DFT results

- MnFeNi6 (P4/mmm): SevenNet-l3i5 (machine-learned potential) lowest zone-center optical phonon frequency (negative if imaginary) 126.6 1/cm
- Ga3AlO6 (R3), +1.5% uniaxial strain along [0001]: DFT (PBEsol) lattice constant a 4.932 Å, c-axis length 13.54 Å, ρ_calc 5.800 g cm⁻³, average nearest-neighbor distance ⟨dNN⟩ 1.911 Å, shortest bond length from O to its first coordination sphere 1.886 Å, maximum first-shell bond length around oxygen 2.107 Å
- HfNb2TiO8 (#6), uniaxially strained by +1.2% along [100]: r2SCAN meta-GGA maximum first-shell bond length around titanium 2.033 Å, ⟨ε⊥⟩ -0.482 %
- KRbCo2O3 (R-3m): CHGNet 0.3.0 (machine-learned potential) (remark: not the ground state) lowest zone-center optical phonon frequency (negative if imaginary) -77.20 1/cm
- R-niobium pentoxide, uniaxially strained by +0.5% along [010]: DFT (PBEsol) average volume per atom 13.9 A^3/atom; vs experimental value: unstrained Nb2O5 (C2/m): volume = 14.64 Å³/atom (diffraction)
- WC-type niobium nitride, +1.2% (10-10) biaxial strain: DFT (PBEsol) c-axis length 2.890 Å, ρ_calc 8.205 g cm⁻³, average nearest-neighbor distance ⟨dNN⟩ 2.221 Å, shortest bond length from Nb to its first coordination sphere 2.221 Å, maximum first-shell bond length around niobium 2.234 Å, ε⊥ (normal to the (10-10) plane) -0.734 %; vs experimental value: unstrained NbN (WC type, P-6m2): a = 2.95, c = 2.772 Å (N-deficient, NbN0.80-NbN0.90); unstrained NbN (hexagonal): density = 8.4 g/cm³
- MoSTe (#160), +1.5% (0001) biaxial strain: DFT-LDA computed minimum direct band gap 1.301 eV
- GaSn (#194): WC (remark: without LO-TO splitting) highest phonon wavenumber at q = 0 (without LO–TO splitting) 149 1/cm